Calculated properties

[optB88-vdW] Mg3Pt2Cd2 in R-3m: density of states within about 0.2 eV of the Fermi energy = 0.358 states/eV per atom
[LDA] CaCoNiSi₂ in I-4m2, no. 119: single-crystal elastic constant C33 = 200.7 GPa, single-crystal elastic constant C44 = 89.75 GPa, Poisson's ratio (Voigt–Reuss–Hill average) = 0.279, aggregate compressional wave velocity V_P = 6.554 km/s, speed of sound (shear waves, polycrystal) = 3.630 km/s, θ_D from elastic constants = 497.1 K
[r2SCAN] Y2FeC in Immm, spins ferromagnetic (remark: doubtful): V/N = 21.2 Å^3/atom
[PBEsol] CdMg5 in P-62m: calculated density = 2.994 g/cm³, nearest-neighbor distance averaged over all atoms = 3.100 Å, unit cell dimension a = 5.436 Å, c-axis lattice parameter = 5.070 Å, mean Mg-site bond distance (CN = 12) = 3.129 Å
[B3LYP] 3R delafossite YCuO₂, (0001) biaxial strain, ε_∥ = +3%, ε_⊥ = 0: calculated minimum vertical band gap = 4.530 eV
[rVV10] InSc₃STe₅ in Cm, no. 8: lowest optical phonon frequency at Γ (imaginary shown as negative) = 32.65 cm^-1
[r2SCAN] rock-salt InP in Fm-3m, at 1 GPa: unit cell dimension a = 5.475 Å, calculated density = 5.901 g/cm³, nearest-neighbor distance averaged over all atoms = 2.737 Å, mean P-site bond distance (CN = 6) = 2.737 Å; vs experiment: InP (F-43m) at ambient pressure: density = 4.787 g/cm³ (300 K)
[HSE12] ordered SnSe₀.₅Te₀.₅, ultrathin sheet, ε_biax = -2.4% in plane: calculated minimum vertical band gap = 0.686 eV
[HSE03] wurtzite HgTe in P6₃mc, no. 186: V/N = 35.7 Å^3/atom; vs experiment: HgTe (F-43m): volume = 33.50 Å³/atom (diffraction)
[TM] ScGeNO₂ in Imma, no. 74: V/N = 10.1 Å^3/atom
[rev-vdW-DF2] SnSSe in C2/m, no. 12: calculated E_gap = 0.65 eV; vs experiment: SnSSe (alloy, P-3m1): band gap = 1.59 eV (nanostructure, diffuse reflectance)
[HSE06@PBE] Tl₃SeO₄F in I4/mcm, no. 140, at the lattice parameters of K₃SeO₄F: calculated E_gap = 3.76 eV
[rVV10] C₈H₄Cr₂Te₈P₂ in Cmce, no. 64: V/N = 21.2 Å^3/atom
[PBEsol] WCo4 in I4/m: bulk modulus B_0 = 265 GPa
[SevenNet-l3i5 (machine-learned potential)] Zr₃Co₂Cu in Cmmm, no. 65: formation energy from the elements = -0.24 eV atom⁻¹
[LAK] HfPt₂ in I4/mmm, no. 139: V/N = 17.8 Å^3/atom